{"compound": "Al2Ga2GeO8", "space_group": "C2/m", "system": "(001) slab, film 22.9 angstroms in thickness", "method": "r²SCAN+D3(BJ)", "theoretical smallest direct gap [eV]": 2.200}
{"compound": "2H-tungsten ditelluride", "system": "two-dimensional (2D) nanosheet, 1L", "method": "PBE+rVV10L", "theoretical smallest direct gap [eV]": 1.111}
{"compound": "B2AsSb", "space_group": "R3m", "system": "(11-20) slab, film 3.5 angstroms in thickness", "method": "DFT (LDA)", "theoretical smallest direct gap [eV]": 1.444}
{"compound": "TiSiC2", "space_group": "P3m1", "method": "DFT-PBEsol", "theoretical smallest direct gap [eV]": 1.026}
{"compound": "cesium hexabromoplatinate", "system": "(110) slab, ≈8-Å-thick layer, indices in the ordered crystal's lattice basis", "method": "HSE06@PBE", "theoretical smallest direct gap [eV]": 2.750}
{"compound": "SnPbS2", "space_group": "C2/m", "system": "(100) slab, film 20.6 angstroms in thickness", "method": "DFT-HSE06", "theoretical smallest direct gap [eV]": 0.929}
{"compound": "hexagonal lithium phosphide", "space_group": "P6_3/mmc", "system": "(10-10) slab, film 14.6 angstroms in thickness", "method": "DFT-HSE06", "theoretical smallest direct gap [eV]": 0.912}
{"compound": "SnSiO4", "space_group": "Cmmm", "system": "(010) surface, 6.4 Å film", "method": "DFT (LDA)", "theoretical smallest direct gap [eV]": 1.533}
{"compound": "orthorhombic germanium selenide", "system": "two-dimensional (2D) nanosheet, 3 ML", "method": "r²SCAN+rVV10", "theoretical smallest direct gap [eV]": 1.101, "measured": "GeSe (Pnma): smallest direct gap = 1.52 eV (nanostructure, 4 layers, diffuse reflectance)"}
{"compound": "In2TeSe", "space_group": "R3m", "system": "sheet, 3 layers", "method": "HSE06@PBE", "theoretical smallest direct gap [eV]": 1.087}
{"compound": "GaInN2", "space_group": "Cm", "system": "(010) slab, film 6.7 angstroms in thickness", "method": "HSE06@PBE", "theoretical smallest direct gap [eV]": 1.848, "measured": "In0.5Ga0.5N (alloy, wurtzite, P63mc): band gap = 1.75 eV (film, 295 K, optical absorption)"}
{"compound": "HZO", "space_group": "P2_1", "system": "(001) slab, film 10.5 angstroms in thickness", "method": "DFT-PBEsol", "theoretical smallest direct gap [eV]": 2.333}
{"compound": "tetragonal hafnia", "system": "(100) slab, film 12.6 angstroms in thickness", "method": "HSE06@PBE", "theoretical smallest direct gap [eV]": 5.275, "measured": "bulk HfO2 (phase not stated): smallest direct gap = 5.9 eV"}
{"compound": "matlockite-type SrFBr", "space_group": "P4/nmm", "method": "HSE06@PBE", "theoretical smallest direct gap [eV]": 6.410}
{"compound": "periclase (magnesium oxide)", "system": "(001) slab, film 17.0 angstroms in thickness", "method": "DFT-PBE", "theoretical smallest direct gap [eV]": 3.644, "measured": "bulk MgO (Fm-3m): band gap = 7.8 eV"}
{"compound": "lanthanum yttrium oxide", "space_group": "P-3m1", "system": "(11-20) slab, film 5.7 angstroms in thickness", "method": "DFT-PBEsol", "theoretical smallest direct gap [eV]": 2.569}
{"compound": "GaS", "space_group": "R-3m", "system": "sheet, 4 layers", "method": "PBE+D3(BJ)", "theoretical smallest direct gap [eV]": 1.735, "measured": "GaS (3-layer polytype, R-3m): band gap = 2.55 eV (film, room-temperature photoluminescence)"}
{"compound": "Ga5P2As2Sb", "space_group": "Cm", "system": "(010) surface, 4.0 Å film", "method": "PBE0@PBE", "theoretical smallest direct gap [eV]": 3.058}
{"compound": "Cs5ClBr4", "space_group": "I4/m", "system": "(100) slab, film 16.9 angstroms in thickness", "method": "DFT-PBE", "theoretical smallest direct gap [eV]": 4.381}
{"compound": "Cu2NI", "space_group": "C2", "system": "(100) slab, film 4.7 angstroms in thickness", "method": "DFT-PBEsol", "theoretical smallest direct gap [eV]": 0.442}
{"compound": "ZnCd2S2Se", "space_group": "P3m1", "system": "(11-20) slab, film 6.2 angstroms in thickness", "method": "HSE06@PBE", "theoretical smallest direct gap [eV]": 2.661}
{"compound": "Si3Ge", "space_group": "Imm2", "system": "(010) slab, H-terminated 6.4 Å slab", "method": "HSE06@PBE", "theoretical smallest direct gap [eV]": 1.765}
{"compound": "LiBiSeTe", "space_group": "Pmn21", "system": "(100) surface, 4.5 Å film", "method": "HSE06@PBE", "theoretical smallest direct gap [eV]": 1.817}
{"compound": "alpha-magnesium bismuthide", "space_group": "P-3m1", "system": "(11-20) slab, film 7.0 angstroms in thickness", "method": "DFT-PBE", "remark": "doubtful: the gap is so narrow that the bands may be crossed or inverted", "theoretical smallest direct gap [eV]": 0.045}
{"compound": "gallium(III) oxide", "space_group": "R-3", "system": "(11-20) slab, film 7.6 angstroms in thickness", "method": "r²SCAN+D4", "theoretical smallest direct gap [eV]": 2.825, "measured": "bulk Ga2O3 (β, monoclinic, C2/m): smallest direct gap = 4.76 eV"}
{"compound": "BiSbTe3", "space_group": "R3m", "system": "two-dimensional (2D) nanosheet, 2 ML", "method": "PBE+D3(BJ)", "theoretical smallest direct gap [eV]": 0.489}
{"compound": "Sn2MgO3", "space_group": "C2/m", "system": "two-dimensional (2D) nanosheet, 1L", "method": "PBE+D3", "theoretical smallest direct gap [eV]": 2.569}
{"compound": "AlIn2NP2", "space_group": "P3m1", "system": "(11-20) slab, film 5.8 angstroms in thickness", "method": "DFT-PBEsol", "theoretical smallest direct gap [eV]": 0.707}
{"compound": "bismuth oxyselenide", "space_group": "I4/mmm", "method": "HSE06@PBE", "theoretical smallest direct gap [eV]": 2.235}
{"compound": "Sb2SeTe2", "space_group": "Pm", "system": "two-dimensional (2D) nanosheet, 1L", "method": "PBE+D3(BJ)", "theoretical smallest direct gap [eV]": 0.880, "measured": "bulk Sb2SeTe2 (alloy, R-3m): band gap = 0.24 eV (300 K, infrared transmission)"}
{"compound": "potassium bismuth sulfide", "space_group": "R-3m", "system": "(11-20) slab, film 8.2 angstroms in thickness", "method": "HSE06@PBE", "theoretical smallest direct gap [eV]": 2.742, "measured": "bulk KBiS2 (alloy, Fm-3m): band gap = 1.23 eV (diffuse reflectance)"}
{"compound": "β-silicon nitride", "space_group": "P6_3/m", "system": "(0001) slab, film 4.4 angstroms in thickness", "method": "HSE06@PBE", "theoretical smallest direct gap [eV]": 2.696, "measured": "bulk Si3N4 (cubic spinel, Fd-3m): band gap = 4.8 eV (powder, soft X-ray absorption and emission spectroscopy)"}